{"compound": "Zr3Se4S2", "system": "two-dimensional (2D) nanosheet", "method": "GGA-PBEsol", "electron affinity χ [eV]": 5.26}
{"compound": "GeSiO4", "space_group": "P-3m1", "system": "at 4 GPa", "method": "HSE06@PBE", "calculated E_gap [eV]": 5.94}
{"compound": "monoclinic InGaAlSb3", "space_group": "Cc", "method": "PET-OMat-S (machine-learned potential)", "longitudinal wave speed cL in a polycrystal [km s⁻¹]": 3.883, "shear sound speed (polycrystalline) [km s⁻¹]": 2.185, "elastic Debye temperature θD [K]": 227.8}
{"compound": "w-boron nitride", "space_group": "P63mc", "method": "GGA-PBE", "frequency of the lowest Γ-point optical mode (negative values denote imaginary frequencies) [1/cm]": 474.9}
{"compound": "NaCl-type cuprous chloride", "method": "PET-MAD-S 1.6 (machine-learned potential)", "heat of formation [eV atom⁻¹]": -0.41, "measured": "CuCl (F-43m): formation enthalpy = -33 kcal/mol (298 K)"}
{"compound": "Ga2SeS", "space_group": "P3m1", "system": "-1.5% biaxial strain in the (0001) plane", "method": "PBE+D3(BJ)", "lattice strain perpendicular to the (0001) planes [%]": 0.788}
{"compound": "β-quartz silicon dioxide", "system": "+2% (11-20) biaxial strain, out-of-plane dimension fixed", "method": "PET-MAD-S 1.6 (machine-learned potential)", "E(ε) − E(0) [meV/atom]": 10.32, "average in-plane stress (tensile positive) [GPa]": 5.871}
{"compound": "rhombohedral BFO", "space_group": "R3c", "system": "-3% (10-10) biaxial strain, out-of-plane dimension fixed", "method": "PET-OMat-S (machine-learned potential)", "remark": "not the ground state", "E(ε) − E(0) [meV/atom]": 18.26, "average in-plane stress (tensile positive) [GPa]": -8.168}
{"compound": "wurtzite cadmium telluride", "system": "(11-20) biaxial strain, ε = -2%", "method": "SevenNet-l3i5+D3(BJ) (machine-learned potential)", "mean atomic volume [Å3/atom]": 34.3, "measured": "unstrained CdTe (F-43m): volume = 34.01 Å³/atom (diffraction)"}
{"compound": "tetragonal ordered Rb0.6Na0.4Br", "space_group": "I4/mmm", "system": "at p = 4 GPa", "method": "GGA-PBEsol", "calculated minimum direct energy gap [eV]": 4.077}
{"compound": "CsCl-type CoTi", "method": "r²SCAN", "mean atomic volume [Å3/atom]": 13.3}
{"compound": "hexagonal stannic oxide", "space_group": "P63/mmc", "method": "PBE+D3(BJ)", "remark": "doubtful", "directionally averaged hole effective mass (harmonic mean) [m_e]": 2.932}